Simulation summary

KZn4(BO3)3 (space group P2/c) by BLYP -> theoretical least direct gap 2.84 eV
wulfenite (MoPbO4) by DFT-PBE (remark: of the electrons alone, at long wavelengths) -> refractive index 2.25, birefringence 0.0917; vs measured: refractive index 2.26 (at 633 nm), size of the birefringence 0.121 (wulfenite, at 589 nm, uniaxial negative)
chalcopyrite ZnGeP2 by r2SCAN+rVV10 (remark: the highest of several in any direction) -> LO phonon at Γ 406 cm⁻¹
EuB6 (space group Pm-3m, cubic) by revPBE -> net magnetic moment 0.98 μB/atom; vs measured: net moment 1 μB/atom